DFT-r2SCAN gives NiPdAu (space group Cmcm) a cell volume per atom of 14.5 Å^3/atom.
DFT-r2SCAN predicts that CoMn (space group P4/nmm, tetragonal) has a cell volume per atom of 12.3 Å^3/atom.
DFT-r2SCAN gives ordered Ba0.5Sr0.5ZrO3 (space group Imm2, orthorhombic) a cell volume per atom of 14.4 Å^3/atom.
DFT-r2SCAN predicts that T2-MgAl2C2 (space group P-3m1) has a cell volume per atom of 11.4 Å^3/atom. As measured, MgAl2C2 (P-3m1) has a volume of 11.49 Å³/atom (298 K, diffraction).
r2SCAN+U gives WO2 (space group Pnma) a cell volume per atom of 13.2 Å^3/atom. Measurements on WO2 (P21/c) find a volume of 11.09 Å³/atom (diffraction).
DFT-r2SCAN gives TcTi2O6 (space group P2/m, monoclinic) a cell volume per atom of 10.6 Å^3/atom.
DFT-r2SCAN gives Cu2WV (space group P-1, triclinic) a cell volume per atom of 13.1 Å^3/atom.
DFT-r2SCAN gives TaZnN2 (space group Pmma, orthorhombic) (nonmagnetic calculation) a cell volume per atom of 13.5 Å^3/atom.